Q: What does PET-OMAD-S+D3(BJ) (machine-learned potential) give for ordered SrBr1.5I0.5 (P-6m2) (biaxially strained by +2.25% in the (10-10) plane)?
A: The V/N is 46.7 Å³/atom.

Task: estimate the PBE+D4 result for In3P2Sb (I-4m2) (at 3 GPa).
Answer: V/N 27.3 Å³/atom

Q: What does SevenNet-0 (machine-learned potential) give for cubic SrTiO3 (Pm-3m)?
A: The V/N is 12.3 Å³/atom.
Experimentally, SrTiO3 (Pm-3m) has a volume of 11.91 Å³/atom (diffraction).

Q: What does GGA-PBEsol give for ZnS (P63mc)?
A: The V/N is 19.2 Å³/atom.
In the lab, it shows a volume of 19.78 Å³/atom (16-layer polytype, diffraction).

Task: estimate the AM05 result for Li2RhScO4 (P-3m1).
Answer: V/N 12.1 Å³/atom

Q: What does PBE+D3(BJ) give for ZrSe2 (P-3m1) (at 3 GPa)?
A: The V/N is 22.6 Å³/atom.

Task: estimate the MACE-MPA-0 (machine-learned potential) result for Cd3MnAs2I2 (P3m1) (+2% uniaxial strain along [1-100]).
Answer: V/N 34.3 Å³/atom

Q: What does LDA give for Tl3PBr6 (Fm-3m) (at 1.5 GPa)?
A: The V/N is 30.4 Å³/atom.

Q: What does MACE-MPA-0 (machine-learned potential) give for TiVSi4 (F222)?
A: The V/N is 13.2 Å³/atom.

Task: estimate the GGA-PBE result for ZnSiN2 (P3m1) (at 6 GPa).
Answer: V/N 10.4 Å³/atom

Task: estimate the GGA-PBE result for ordered Hf0.5Zr0.5O2 (P-4m2) (biaxially strained by -1.2% in the (100) plane).
Answer: V/N 11.2 Å³/atom

Q: What does r²SCAN give for Li2CdPb (Fm-3m)?
A: The V/N is 19.7 Å³/atom.
In experiments on it, the volume is 18.71 Å³/atom (diffraction).

Q: What does MACE-MPA-0 (machine-learned potential) give for Ga2Al2SnO8 (C2/m)?
A: The V/N is 11.6 Å³/atom.

Q: What does EAM (force field) give for TiMo2Ni9 (R3m) (-1% [0001] uniaxial strain)?
A: The V/N is 11.9 Å³/atom.

Task: estimate the r2SCAN+D3(BJ)-ATM result for CsCl-type ThBi.
Answer: V/N 30.2 Å³/atom

Q: What does GGA-PBEsol give for WMo3 (Cmmm) (-1.5% uniaxial strain along [010])?
A: The V/N is 15.4 Å³/atom.

Q: What does PET-OMat-S (machine-learned potential) give for NbRu3O8 (Cmmm) (at 2 GPa)?
A: The V/N is 11.0 Å³/atom.

Q: What does GGA-PBEsol give for TaAs (Fm-3m)?
A: The V/N is 17.7 Å³/atom.

Task: estimate the Stillinger-Weber (force field) result for Cd3Zn3S5Se (P3m1).
Answer: V/N 22.7 Å³/atom

Task: estimate the r²SCAN result for PbSn4Te5 (I4/mmm).
Answer: V/N 32.9 Å³/atom

Task: estimate the SevenNet-l3i5+D3(BJ) (machine-learned potential) result for Pb3ZrTi2O9 (Cm).
Answer: V/N 13.5 Å³/atom

Task: estimate the SevenNet-l3i5 (machine-learned potential) result for Mn3Fe9Co4 (Pmmm) (-1.5% [001] uniaxial strain).
Answer: V/N 11.3 Å³/atom

Q: What does GGA-PBE give for TiMoN2 (P3m1)?
A: The V/N is 12.1 Å³/atom.

Q: What does PET-OMat-S (machine-learned potential) give for Fe2SbBr (R-3m)?
A: The V/N is 20.3 Å³/atom.

Q: What does GGA-PBEsol give for TiSiO4 (P2/c) (at 16 GPa)?
A: The V/N is 9.2 Å³/atom.

Q: What does GGA-PBEsol give for ZrSi3C2Ge2 (P3m1)?
A: The V/N is 14.8 Å³/atom.

Task: estimate the r²SCAN result for cubic GeTe.
Answer: V/N 26.7 Å³/atom
When it is measured, the volume is 27.27 Å³/atom (diffraction).

Task: estimate the MACE-MPA-0+D3(BJ) (machine-learned potential) result for BC2N (P2221) (+1% uniaxial strain along [001]).
Answer: V/N 5.9 Å³/atom

Q: What does BLYP give for CdZn3O4 (Pm)?
A: The V/N is 13.8 Å³/atom.

Task: estimate the GGA-PBEsol result for Ti3Nb2C2N3 (Imm2).
Answer: V/N 10.0 Å³/atom

Task: estimate the GGA-PBE result for ordered Mg0.5Zn0.5O (P-4m2).
Answer: V/N 12.4 Å³/atom

Task: estimate the SevenNet-l3i5 (machine-learned potential) result for TiVC2 (Fd-3m).
Answer: V/N 9.6 Å³/atom